Task: estimate the r²SCAN result for MnNb<sub>2</sub>O<sub>6</sub> (manganese niobate) [P4<sub>2</sub>/mnm] (remark: doubtful).
Answer: conduction-band effective mass 1.25 m0

Task: estimate the r2SCAN-L result for BaYCuNiO<sub>5</sub> [P4mm].
Answer: E<sub>f</sub> -2.16 eV per atom

Task: estimate the r²SCAN result for Hf<sub>2</sub>Ni<sub>4</sub>ZnGa [P-3m1].
Answer: volume per atom 14.0 Å^3/atom

Task: estimate the GGA-PBEsol result for Co<sub>5</sub>CuTi<sub>6</sub> [Cmmm].
Answer: volume per atom 12.9 Å^3/atom

Q: What does LDA give for C40 TiSi2 [P6222] (-1% biaxial strain in the (10-10) plane)?
A: The density of states within about 0.2 eV of the Fermi energy is 0.393 states/eV per atom, the strain energy per atom is 3.709 meV per atom and the avg. in-plane stress (+ = tension) is -4.436 GPa.

Q: What does SevenNet-0 (machine-learned potential) give for Nb<sub>2</sub>Fe<sub>3</sub>Mo [R-3m]?
A: The volume per atom is 14.2 Å^3/atom.

Task: estimate the PBE0 result for TlCrO<sub>2</sub>Cl<sub>2</sub> [Pmm2] (ferromagnetic).
Answer: net magnetic moment μ 0.50 μ_B/atom

Q: What does SCAN+rVV10 give for W<sub>2</sub>TiMoTe<sub>8</sub> [P3m1]?
A: The calculated band gap is 0.00 eV.

Task: estimate the GGA-PBEsol result for Mn<sub>6</sub>GaGe [P4/mmm] (remark: not the ground state).
Answer: minimum optical phonon frequency ω<sub>min</sub> at the Γ point (imaginary modes negative) 122.7 cm-1

Q: What does LDA give for Na<sub>2</sub>SiMoN<sub>4</sub> [I-4] (remark: doubtful: it includes the strain energy of another functional's geometry)?
A: The E<sub>f</sub> is -0.89 eV per atom.

Q: What does MACE-MPA-0 (machine-learned potential) give for W<sub>2</sub>Fe<sub>6</sub>SiGe<sub>3</sub> [I4mm]?
A: The E<sub>f</sub> is -0.05 eV per atom.

Q: What does SCAN give for In4GaN4As [I-4m2]?
A: The density of states within about 0.2 eV of the Fermi energy is 0.122 states/eV per atom.

Q: What does GGA-PBEsol give for AgPtIn<sub>3</sub> [P2/m]?
A: The density of states within about 0.2 eV of the Fermi energy is 0.255 states/eV per atom.

Task: estimate the r2SCAN+D4 result for C<sub>9</sub>H<sub>11</sub>ClN<sub>2</sub>O [P-1] (remark: doubtful).
Answer: hole effective mass m<sub>h</sub>* harmonically averaged over directions 1.950 m0

Task: estimate the GGA-PBEsol result for NbAs<sub>2</sub> (niobium diarsenide) [C2/m] (initial space group C2/m).
Answer: volume per atom 17.7 Å^3/atom
In the lab, it shows a volume of 18.01 Å³/atom (295 K, diffraction).

Task: estimate the B1WC result for GeBi<sub>2</sub>Te<sub>4</sub> [R-3m].
Answer: calculated E<sub>g</sub>^dir 1.238 eV
In the lab, it shows a band gap of 0.18 eV.

Task: estimate the GGA-PBEsol result for AgNiS2 [P63/mmc] (+2.25% biaxial strain in the (0001) plane).
Answer: reflectance at 589 nm 51.56 %, refractive index at 589 nm 2.765, absorption index k at 589 nm 2.942, refractive index at 193 nm 1.599 and absorption index k at 193 nm 0.950

Q: What does rev-vdW-DF2 give for HfTi<sub>4</sub>Se<sub>10</sub> [P-3m1] (using the HfSn<sub>4</sub>Se<sub>10</sub> cell parameters)?
A: The calculated band gap is 0.00 eV.

Q: What does HSE give for hexagonal tungsten disilicide [P6<sub>2</sub>22]?
A: The calculated E<sub>g</sub>^dir is 1.167 eV and the median energy of optical transitions is 3.816 eV.

Task: estimate the GGA-PBEsol result for YCo<sub>5</sub> [P6/mmm] (+0.5% strain applied along the [11-20] axis).
Answer: density of states within about 0.2 eV of the Fermi energy 1.519 states/eV per atom, spin polarisation in the vicinity of the Fermi level -78.24 %, largest atomic spin magnetic moment 1.570 μB, strain energy per atom 0.156 meV per atom and axial stress under uniaxial loading (tensile positive) 0.760 GPa
In the lab, unstrained YCo5 (CaCu5 type, P6/mmm) shows an ordered moment of 1.72 μB (for Co, 3g site, neutron diffraction).

Task: estimate the rVV10 result for Nb2RuCo3 [R-3m].
Answer: density of states within about 0.2 eV of the Fermi energy 1.513 states/eV per atom

Q: What does r²SCAN give for GaAlN<sub>2</sub> [Cm] ((001) plane strained biaxially by -2.4%, remaining dimensions unchanged)?
A: The hole effective mass m<sub>h</sub>* harmonically averaged over directions is 0.654 m0, the strain energy per atom is 20.68 meV per atom and the avg. in-plane stress (+ = tension) is -12.94 GPa.

Q: What does HSE give for Ag<sub>2</sub>CdSiSSe<sub>3</sub> [Cm]?
A: The calculated E<sub>g</sub>^dir is 1.600 eV and the hole effective mass m<sub>h</sub>* harmonically averaged over directions is 0.692 m0.

Q: What does PBE0 give for CdZnSSe [Pmm2]?
A: The calculated band gap is 2.68 eV.
In experiments on Cd0.5Zn0.5S0.5Se0.5 (wurtzite, P63mc), the band gap is 2.43 eV (film, 300 K, optical transmission).

Q: What does HSE give for NbW<sub>2</sub>Mo<sub>8</sub> [C2/m] (ε<sub>biax</sub> = -0.8% in the (010) plane)?
A: The density of states within about 0.4 eV of the Fermi energy is 0.398 states/eV per atom, the strain energy per atom is 3.784 meV per atom and the avg. in-plane stress (+ = tension) is -4.879 GPa.

Task: estimate the r²SCAN result for SiNbO<sub>4</sub> [I-4m2].
Answer: ρ 4.698 g/cm3, mean nearest-neighbour distance 1.815 Å, unit-cell parameter a 3.661 Å, unit-cell parameter c 9.755 Å and average of the 6 shortest interatomic distances from the Si site 1.816 Å

Task: estimate the r2SCAN+rVV10 result for ClI [P21/c].
Answer: density of states within about 0.2 eV of the Fermi energy 0.513 states/eV per atom

Q: What does LDA give for CsCl-type strontia?
A: The volume per atom is 14.1 Å^3/atom.
In the lab, SrO (Fm-3m) shows a volume of 17.19 Å³/atom (298 K, diffraction).

Q: What does GGA-PBEsol give for Cs2NaCrF6 [Fm-3m]?
A: The bulk modulus K is 41 GPa.

Q: What does mBJ give for CaTiPb<sub>2</sub>O<sub>6</sub> [F-43m]?
A: The calculated band gap is 2.57 eV.

Task: estimate the HSE result for In<sub>2</sub>Al<sub>3</sub>N<sub>5</sub> [C2/m] (ε<sub>biax</sub> = -1% in the (001) plane).
Answer: calculated E<sub>g</sub>^dir 3.654 eV

Q: What does r2SCAN+D3(BJ) give for C<sub>4</sub>H<sub>8</sub>N<sub>3</sub>O<sub>4</sub>As [P1]?
A: The E<sub>f</sub> is -0.54 eV per atom.